Ta2O5 (tantalum(V) oxide) (space group Cmmm, orthorhombic), (010)-oriented surface, 19.5 Å thick
functional: DFT (PBEsol)
EA: 4.75 eV
measured: Ta2O5 (phase not stated): electron affinity 3.3 eV

(11-20) CoPdNi surface (space group P3m1, trigonal), 5.2 Å thick
functional: DFT (r2SCAN)
work function Φ: 4.45 eV

(111) Cu3Au-type PtNi3 surface, 4.2 Å thick
functional: DFT (PBE)
E_surf: 1.75 J/m²

(001) epsilon-iron monosilicide surface, 8.9 Å thick
functional: DFT (PBE)
remark: doubtful
mean nearest-neighbour (NN) spacing: 2.296 angstrom
film thickness (nucleus to nucleus): 7.401 angstrom
separation of the closest pair of atoms: 2.269 angstrom

ThOSe (thorium oxide selenide) (space group P4/nmm, tetragonal), V_Se⁰ center, 24-site supercell, all Δμ = 0 relative to the elemental phases
functional: MACE-MPA-0+D3(BJ) (machine-learned potential)
formation energy: 3.90 eV

IrNiGe2 (space group Pmn21)
functional: PET-OMat-S (machine-learned potential)
shear modulus (VRH average): 63.27 GPa
Hill-averaged Young's modulus: 165.8 GPa
ν (Hill average): 0.310
longitudinal sound speed in the polycrystalline material: 4.584 km/s
v_t (polycrystal): 2.405 km/s
θ_D^el: 324.5 K

TiAl3 (titanium trialuminide), (100)-oriented film, thickness ~10 Å, Ag replacing the outermost Al atoms
functional: DFT (PBE)
net spin moment: 0.10 μB per atom

LiIn3 (space group Pm-3m, cubic), Zn_In center, site fraction 1/24
functional: DFT (PBEsol)
remark: doubtful
density of states N(E) averaged over approximately E_F ± 0.4 eV: 0.341 states/eV per atom

beta-vanadia
functional: PBE+D3(BJ)
atomic volume: 11.6 Å3/atom
measured: V2O5 (Pmmn): volume 12.80 Å³/atom (292 K, diffraction)

WMo2, (110) film, about 9 Å thick, with Nb for the outermost Mo
functional: DFT (LDA)
work function Φ: 4.84 eV

ordered Ga0.5Al0.5Sb (space group Cm, monoclinic)
functional: DFT (LDA)
reciprocal of the direction-averaged inverse hole effective mass: 0.060 m_0

CsK2TeH (space group P4/mmm, tetragonal)
functional: PET-OMat-S (machine-learned potential)
highest Gamma-point phonon wavenumber of the calculated cell: 813.1 cm-1

CrF3 (chromium trifluoride) (space group R-3c, rhombohedral), Ni_Cr center, site fraction 1/8
functional: DFT (PBEsol)
computed maximum gap around the Fermi energy: 0.862 eV
computed energy of the lowest unoccupied state relative to the highest occupied state: 0.000 eV

(100) ordered AlP0.6As0.4 surface (space group Imm2, orthorhombic), 3.9 Å thick
functional: DFT (r2SCAN)
EA: 3.66 eV

MoGeSi (space group I4mm), (110) surface, 7.0 Å film
functional: DFT (LDA)
density of states N(E) averaged over approximately E_F ± 0.2 eV: 0.747 states/eV per atom

(11-20) NiPt surface (space group P-6m2, hexagonal), 5.4 Å thick
functional: DFT (PBE)
net spin moment: 0.57 μB per atom

(11-20) Si2CGe surface (space group R3m, rhombohedral), 10.1 Å thick
functional: DFT (r2SCAN)
remark: doubtful: it includes the strain energy of another functional's geometry
E_surf: 0.52 J/m²

MgZr (space group R-3m, rhombohedral)
functional: DFT (PBEsol)
atomic volume: 21.7 Å3/atom

Cs2SiF6 (caesium hexafluorosilicate) (space group Fm-3m, cubic), (110)-oriented surface, 12.5 Å thick
functional: DFT (r2SCAN)
ionization potential (IP): 8.17 eV

MnRhP4 (space group P2/m, monoclinic)
functional: DFT (LDA)
atomic volume: 13.2 Å3/atom

WMoN2 (space group P63/mmc), (11-20) surface, 7.0 Å film
functional: DFT (LDA)
density of states N(E) averaged over approximately E_F ± 0.2 eV: 0.572 states/eV per atom

MoTe2 (molybdenum(IV) telluride), two-dimensional crystal
functional: DFT (PBEsol)
cell length a: 3.369 angstrom
unit cell dimension b: 6.323 angstrom
mean nearest-neighbour (NN) spacing: 2.717 angstrom
z_max − z_min of the atomic positions: 4.115 angstrom
average distance between Te and its 3 nearest neighbours: 2.741 angstrom

(010) ordered NiGe0.5Si0.5 surface (space group P21/m, monoclinic), 6.7 Å thick
functional: DFT (LDA)
E_surf: 2.04 J/m²

(100) ordered Ta0.5Nb0.5N surface (space group Imm2, orthorhombic), 8.7 Å thick
functional: DFT (PBE)
remark: doubtful: it includes the strain energy of another functional's geometry
E_surf: 3.03 J/m²